Computed values

| crystal | space group | theory | bulk modulus B0 [GPa] | experiment |
|---|---|---|---|---|
| MoO3 | P63/m | r2SCAN meta-GGA | 41 | - |
| Pd6SnSi2 | #174 | r2SCAN meta-GGA | 168 | - |
| Cr2Sn3O8(P2O7)2 | P-1 | r2SCAN+rVV10 | 42 | - |
| Nb3W2Si3C | #193 | r2SCAN+rVV10 | 249 | - |
| tantalum pentoxide | #62 | r2SCAN meta-GGA | 146 | - |
| VW | #227 | GGA-PBEsol | 259 | - |
| PtZrO4 | #113 | r2SCAN meta-GGA | 231 | - |
| Ba3(O2)4 | P21/m | r2SCAN meta-GGA | 36 | - |
| Ti2Ir2SnS | #122 | r2SCAN meta-GGA | 163 | - |
| ZnTe | F-43m | r2SCAN+rVV10 | 52 | bulk modulus 51 GPa (zincblende) |
| V3WC3 | #217 | r2SCAN meta-GGA | 270 | - |
| Zr2InSn3 | #5 | r2SCAN meta-GGA | 93 | - |
| Mo3Fe3SiP2 | #189 | r2SCAN meta-GGA | 220 | - |
| BaGa2Te4 | I422 | r2SCAN+rVV10 | 27 | - |
| Ti2RuAu2 | I4/mmm | r2SCAN meta-GGA | 185 | - |
| UVO3(AsO4)(SeO4) | #2 | r2SCAN+D4 | 18 | - |
| calcium selenide | #166 | r2SCAN meta-GGA | 51 | CaSe (Fm-3m): bulk modulus 51 GPa (equation of state) |
| ordered Mg0.5Hg0.5Te | #122 | r2SCAN+rVV10 | 41 | - |
| ScWOs | #74 | r2SCAN meta-GGA | 222 | - |
| AgFeMo2O8 | C2/c | r2SCAN+U | 41 | - |
| Cu5Au4Si | Cmmm | r2SCAN meta-GGA | 158 | - |
| Sc3Zr6C8 | #146 | r2SCAN meta-GGA | 173 | - |
| CsCl-type RhBe | - | r2SCAN meta-GGA | 226 | - |
| In4S3 | #58 | r2SCAN meta-GGA | 30 | - |
| Ru7Nb3O20 | #11 | r2SCAN meta-GGA | 236 | - |
| Ta2NbB6 | #191 | GGA-PBEsol | 314 | - |
| Cs2NaAs | #194 | r2SCAN+rVV10 | 14 | - |
| ZnIn2SnN4 | #82 | r2SCAN+rVV10 | 149 | - |
| PdIn2 | #225 | r2SCAN meta-GGA | 90 | - |
| Ho2Ni2Pb | #65 | r2SCAN meta-GGA | 85 | - |
| Pt3Ga2Si4 | #164 | r2SCAN meta-GGA | 158 | - |
| PdSn | Pnma | r2SCAN meta-GGA | 108 | - |